formula & space group & method & calculated E_g^dir [eV] & observed \\
\hline
Hf2ZrGeO8 & P2, #3 & DFT-PBE & 3.674 & - \\
YAlB2N4 & R3m, #160 & DFT-PBEsol & 1.906 & - \\
disodium oxide & Fm-3m, #225 & revPBE+D3 & 1.947 & - \\
indium monobromide & Cmcm, #63 & DFT-PBEsol & 0.953 & smallest direct gap = 2.33 eV (2 K, polarised reflection) \\